Calculated properties

Task: estimate the DFT (PBEsol) result for Ti2CN (space group C2/m).
Answer: shortest distance between two atoms 2.114 Å

Task: estimate the BLYP+D3 result for a (11-20)-oriented surface of gallium aluminum antimonide (GaAl4Sb5) (space group R3m, No. 160) (t_film = 8.7 Å).
Answer: electron affinity 3.46 eV

Q: What does DFT (PBEsol) give for Ga3Ca2SrGe3H3 (space group R3, No. 146)?
A: The hole mass (harmonic mean over directions) is 0.211 m_e, the shear modulus (Hill average) is 42.66 GPa, the Young's modulus (Hill average) is 101.6 GPa, the highest zone-centre vibration of the computed cell is 1175 cm⁻¹, the energy of mixing from CaGaGeH and SrGaGeH in the P3m1 structure is 1.606 meV/atom and the Poisson's ratio (Hill average) is 0.191.

Task: estimate the PBE+D3 result for a nanosheet of magnesium zinc chloride (MgZnCl4) (space group C2/m, No. 12) (2 monolayers).
Answer: ionization energy 7.88 eV

Q: What does DFT (PBEsol) give for GaIn4PAs4 (space group Imm2, No. 44) (remark: doubtful)?
A: The shear modulus (Hill average) is 29.26 GPa, the Young's modulus (Hill average) is 75.48 GPa, the Poisson's ratio (Hill average) is 0.290, the Vickers hardness (empirical estimate) is 4.419 GPa, the longitudinal speed of sound in a polycrystal is 4.283 km/s and the transverse speed of sound in a polycrystal is 2.330 km/s.

Task: estimate the DFT (PBEsol) result for NaPO2 (space group Imm2, No. 44).
Answer: volume 15.4 Å³/atom

Q: What does DFT (PBEsol) give for a (1 1 0)-oriented surface of magnesium cadmium telluride (MgCdTe2) (space group I-42d, No. 122) (t_film = 11.4 Å)?
A: The electron affinity is 3.69 eV.

Task: estimate the PBEsol+D3(BJ) result for a nanosheet of H4MgCdO4 (space group C2/m, No. 12) (1L).
Answer: calculated band gap 2.89 eV

Q: What does PET-OMat-S (machine-learned potential) give for Cs2SiSe3 (space group C2/m, No. 12)?
A: The energy of formation is -1.02 eV/atom.

Q: What does DFT (r2SCAN) give for a (1 1 0)-oriented surface of quaternary Heusler AlCoFeV (space group F-43m, No. 216) (t_film = 8.0 Å) (remark: doubtful)?
A: The work function is 4.78 eV.

Task: estimate the DFT (PBEsol) result for titanium tin antimonide (Ti3Sn2Sb2) (space group C2/m, No. 12).
Answer: volume 21.9 Å³/atom

Q: What does DFT (PBEsol) give for Ga_Si in beta-silicon nitride (1/12 substitution)?
A: The substitution energy is 3.55 eV.

Q: What does SevenNet-l3i5 (machine-learned potential) give for titanium tungsten oxide (TiWO5) (space group Pmm2, No. 25) (remark: doubtful)?
A: The volume is 12.4 Å³/atom.

Task: estimate the SevenNet-l3i5+D3(BJ) (machine-learned potential) result for CdCs2S2O6 (space group R-3m, No. 166).
Answer: elastic constant C44 15.40 GPa, highest zone-centre vibration of the computed cell 891.0 cm⁻¹, Poisson's ratio (Hill average) 0.284, longitudinal speed of sound in a polycrystal 3.462 km/s, transverse speed of sound in a polycrystal 1.901 km/s and elastic Debye temperature 240.6 K

Task: estimate the GW (G0W0 from PBE) result for ZrTiO4 (space group Pc).
Answer: calculated band gap 4.55 eV
Experiment gives ZrTiO4 (alloy, Pbcn) a band gap of 3.65 eV (diffuse reflectance at room temperature).

Q: What does DFT (PBEsol) give for a (11-20)-oriented surface of gallium aluminum oxide (GaAlO3) (space group R-3, No. 148) (t_film = 9.9 Å) (remark: doubtful: it includes the strain energy of another functional's geometry)?
A: The surface energy is 1.97 J/m2.

Task: estimate the PET-OMat-S (machine-learned potential) result for tungsten aluminum nitride (WAlN2) (space group Cm, No. 8).
Answer: shear modulus (Hill average) 149.5 GPa, Young's modulus (Hill average) 380.9 GPa and highest zone-centre vibration of the computed cell 724.4 cm⁻¹

Task: estimate the HSE06@PBE result for the (110) surface of zinc-blende CdS (space group F-43m) (8.2 Å film).
Answer: calculated band gap 2.54 eV
When bulk CdS (sphalerite, F-43m) is measured, the band gap is 2.42 eV (298 K).

Q: What does DFT (PBE) give for Ni2GeSi (space group P21/m, No. 11)?
A: The density of states within about 0.2 eV of the Fermi level is 0.288 states/eV per atom.

Q: What does PET-MAD-S 1.6 (machine-learned potential) give for intermetallic MgPb (space group Pmma, No. 51) (remark: doubtful)?
A: The energy of formation is -0.06 eV/atom.

Q: What does DFT (PBE) give for Ru_Fe in iron palladium (space group R-3m, No. 166) (1/16 substitution)?
A: The lattice constant a is 2.721 Å, the lattice constant c is 13.10 Å, the mean distance from the doped site to its 12 nearest neighbours is 2.716 Å and the change in volume per atom is 0.476 %.

Task: estimate the WC result for a (1 0 0)-oriented surface of rutile (titanium dioxide) (t_film = 7.0 Å).
Answer: ionization energy 7.68 eV
When TiO2 (P42/mnm) is measured, the ionisation energy is 7.36 eV (single crystal, (001) face, photoelectron spectroscopy).

Q: What does SCAN give for neutral V_O (site 3 of 3) in rhodium iridium oxide (Rh3IrO8) (space group C2/m, No. 12) (24-site supercell, all Δμ = 0 relative to the elemental phases) (remark: doubtful: it includes the strain energy of another functional's geometry)?
A: The defect formation energy is 3.32 eV.

Task: estimate the PBEsol0 result for SnGe3Si2N8 (space group Pm, No. 6).
Answer: calculated widest gap near the Fermi level 4.077 eV and calculated gap between filled and empty levels 4.077 eV